| formula | experiment | theory | cell parameter along the b axis [Å] | unit-cell parameter c [Å] | crystallographic density Dx [g cm⁻³] | mean NN distance [Å] | avg. distance from Bi to its 5 NNs [Å] |
|---|---|---|---|---|---|---|---|
| ε-bismuth sesquioxide | a = 4.955, b = 12.73, c = 5.585 Å (293 K, diffraction, on the paper's own axes); Bi2O3 (α, P21/c): density = 9.2 g/cm³ (directly measured density) | DFT (r2SCAN) | 12.69 | 5.603 | 8.514 | 2.111 | 2.301 |